crystal  space group  system  method  result  experiment
Al3NaP2S2  No. 115  -  r2SCANh  magnetization M 0.00 μB per atom  -
rubidium lithium arsenide (Rb2LiAs7)  No. 8  -  HSEsol  ΔH_f -0.35 eV/atom  -
BaB2Se4  No. 9  -  PBE  ΔH_f -0.73 eV/atom  -
KCdAu3C6N6  No. 149  -  r2SCANh  calculated minimum direct band gap 3.07 eV; calculated band-gap energy (incl. SOC) 2.78 eV; ρ_calc 4.42 g/cm^3; energy above the lowest-energy combination of other phases 248 meV atom⁻¹  -
calcium indium sulfide  No. 74  -  r2SCAN+rVV10  ρ_calc 3.94 g/cm^3; energy above the lowest-energy combination of other phases 49 meV atom⁻¹; cohesive energy per atom 4.04 eV/atom  CaIn2S4 (spinel, Fd-3m): density 4.198 g/cm³ (X-ray density)
Al3B2P5O20  No. 5  -  r2SCAN  ρ_calc 2.46 g/cm^3; energy above the lowest-energy combination of other phases 13 meV atom⁻¹; cohesive energy per atom 5.93 eV/atom  -
Lu-Pt-Hg-Sn compound Lu2PtHgSn2  No. 160  -  HSE06  volume per atom 24.5 Å³/atom  -
AlB2-type calcium diboride  -  -  r2SCAN  magnetization M 0.00 μB per atom  -
CsInCl3  R-3  -  HSE06  calculated bandgap energy 2.20 eV  CsInCl3 (charge-ordered distorted double perovskite, I4/m): optical gap 2.9 eV (300 K, optical absorbance in diamond anvil cell)
potassium niobium tungsten oxide (KNbWO6)  No. 143  no spin  r2SCAN  calculated minimum direct band gap 4.28 eV  -
TlCr5Te8  C2/m  -  PBE  maximum local moment m_max 2.95 μB; magnetization 0.09 T; magnitude of the spin polarization at the Fermi level 82 %; min(E_non-FM) − E_FM -4 meV per magnetic atom  -
tetragonal AuCsBr3 perovskite  No. 139  compare: elements  LDA  LDA equilibrium volume 30.67 Å³/atom; energy of formation ΔE_f (DFT-LDA) -0.901 eV/atom  -
LiLuS2  R-3m  -  an optimally tuned hybrid (PBE-based, with a spin-orbit correction)  calculated energy difference ΔE_g between the smallest direct and fundamental band gaps using the optimally tuned (OT) hybrid 1.29 eV  -
Ti-Nb compound Ti2Nb  No. 139  -  PBE  magnetization M 0.00 μB per atom  -
cadmium gallium aluminum telluride (CdGaAlTe4)  No. 7  -  r2SCAN  magnetization M 0.00 μB per atom  -
MnFeP2O8  No. 26  -  r2SCAN+U  maximum local moment m_max 3.98 μB; magnetization 0.00 T; min(E_non-FM) − E_FM -32 meV per magnetic atom  -
lanthanum copper phosphide (LaCuP)  No. 194  -  r2SCAN  ρ_calc 6.45 g/cm^3; energy above the lowest-energy combination of other phases 86 meV atom⁻¹; cohesive energy per atom 4.87 eV/atom; total DOS at the Fermi energy 0.75 per eV per atom  -
KNiO2  Pna21  -  r2SCAN+U  ρ_calc 3.57 g/cm^3  -
sodium silver tin oxide (Na2Ag2SnO4)  No. 12  -  r2SCAN  volume per atom 15.2 Å³/atom  -
Cs5MnOS3  P-1  -  PBE  ΔH_f -1.08 eV/atom  -
indium(III) iodide  No. 148  -  HSE06  calculated bandgap energy 2.48 eV  band gap 2.01 eV (powder, diffuse reflectance)
U3PN4  No. 166  -  r2SCAN  ΔH_f -1.60 eV/atom  -
iron vanadium oxide (Fe2V3O8)  No. 36  -  r2SCAN+U+rVV10  ρ_calc 4.74 g/cm^3; energy above the lowest-energy combination of other phases 37 meV atom⁻¹  -
Re-Co-Be compound ReCoBe4  No. 216  -  PBE  volume per atom 9.2 Å³/atom  -
beryllium gold fluoride (BeAuF4)  No. 140  -  r2SCAN+rVV10  ΔH_f -2.10 eV/atom  -
Ca-La-Co compound CaLa2Co6  No. 141  -  PBE  ΔH_f 0.02 eV/atom  -
SnB6O4N4  No. 1  -  r2SCAN  ΔH_f -1.72 eV/atom  -
CsCaBi  P4/nmm  -  HSEsol  ΔH_f -0.86 eV/atom  -
mercury tantalum sulfide (HgTaS2)  No. 187  -  r2SCAN  magnetization M 0.00 μB per atom  -
ZrTiSe4  P2/m  -  HSE06  calculated minimum direct band gap 0.63 eV  -
rubidium palladium sulfide (Rb2PdS6)  No. 84  -  HSE06  calculated bandgap energy 1.96 eV  -
Cs3TlSn4  Cmcm  -  PBE  volume per atom 50.6 Å³/atom  -